DFT results

1. Li₂PtGa in F-43m, No. 216: DFT (PBEsol) bulk elastic modulus 93 GPa
2. PtCoO2 in R-3m, +4.5% biaxial strain in the (0001) plane, other dimensions held: PBE+U DOS near E_F (about ±0.2 eV) 0.135 states/eV per atom, energy relative to the unstrained structure 53.56 meV atom⁻¹, average of the two in-plane principal stresses (tension taken as positive) 16.82 GPa
3. AlB2-type VB₂, -0.75% uniaxial strain along [11-20]: DFT (r2SCAN) (remark: without LO-TO splitting) highest-frequency Γ mode without LO–TO splitting 954 cm⁻¹
4. ordered Cd₀.₅Zn₀.₅Se in P-4m2, No. 115, -3% uniaxial strain along [001], other dimensions held: HSE06@PBE theoretical minimum direct band gap 1.864 eV; vs lab value: unstrained Cd0.5Zn0.5Se (alloy, F-43m): band gap = 2.1 eV (experimental value quoted from Adachi's 2009 compilation)